formula  symmetry  case  functional  result  lab value
CaC2-type BaO$_2$  -  (001)-plane biaxial strain: -1.2%  vdW-DF2  volume 18 Å3/atom  unstrained BaO2 (I4/mmm): volume 16.52 Å³/atom (diffraction)
tetragonal AgMo  No. 129  -  AM05  E$_f$ 0.4 eV atom⁻¹  -
AlN  -  -  MEAM (force field)  lowest optical phonon frequency at Γ (imaginary shown as negative) 195.4 cm-1  -
cubic BaF$_2$  -  (111)-plane biaxial strain: -3%  DFT-PBEsol  lowest optical phonon frequency at Γ (imaginary shown as negative) 182.6 cm-1; orientation-averaged phonon thermal conductivity at 300 K 8.593 W/(m K); κ$_{ph}$(300 K) perpendicular to the c axis 8.973 W/(m K); c-axis lattice thermal conductivity at 300 K 7.832 W/(m K); average κ$_L$ at 300 K (isotopically pure) 8.622 W/(m K)  unstrained BaF2 (Fm-3m): thermal conductivity 0.109 W/(cm K) (single crystal, 305 K), thermal conductivity 11.7 W/(m K); unstrained BaF2 (cubic, Fm-3m): thermal conductivity 11.7 W/(m K) (286 K)
trigonal Al$_2$Ge$_2$La  No. 164  ε = +2% along [0001], all other strain components zero  DFT-PBEsol  electron-phonon resistivity at 300 K 23 μΩ·cm  -
cubic perovskite H$_3$KMg  -  -2.25% [111] uniaxial strain  PBE+D3(BJ)  volume 12 Å3/atom  unstrained H3KMg (Pm-3m): volume 13.04 Å³/atom (diffraction)
antiperovskite Ti3InC  Pm-3m  on the lattice of Ti3AlC  DFT-PBEsol  calculated electronic band gap 0.0 eV  -
α-Ti  P63/mmc  -2.4% biaxial strain in the (0001) plane  DFT (r2SCAN)  mean density of states in a window of roughly ±0.2 eV centred on E$_F$ 0.894 states/eV per atom; mean carrier speed at the Fermi energy 2.931 10⁵ m/s; polarization-averaged intraband plasma energy 3.803 eV; ab-plane unscreened plasma frequency 3.658 eV; intraband plasma frequency ω$_p$ (E ∥ c) 4.078 eV; direction-averaged resistivity scaling figure of merit (ρ$_{0λ}$) 12.51 10⁻¹⁶ Ω m²  unstrained Ti (P63/mmc): plasma energy 2.52 eV (Drude fit by eye to infrared optical constants)
B1 INa  -  -  DFT-PBEsol  bulk modulus 18 GPa  bulk modulus 15.1 GPa (piston volume)
2H-CSi  -  (10$\bar{1}$0)-plane biaxial strain: -0.75%  EDIP (force field)  volume 10 Å3/atom  unstrained CSi (P63mc): volume 10.34 Å³/atom (diffraction)
tetragonal CN$_2$NbTi$_2$  No. 107  -  DFT-PBEsol  E$_f$ -1.4 eV atom⁻¹  -
hexagonal AsNaSr  No. 189  -  rev-vdW-DF2  E$_f$ -0.9 eV atom⁻¹  -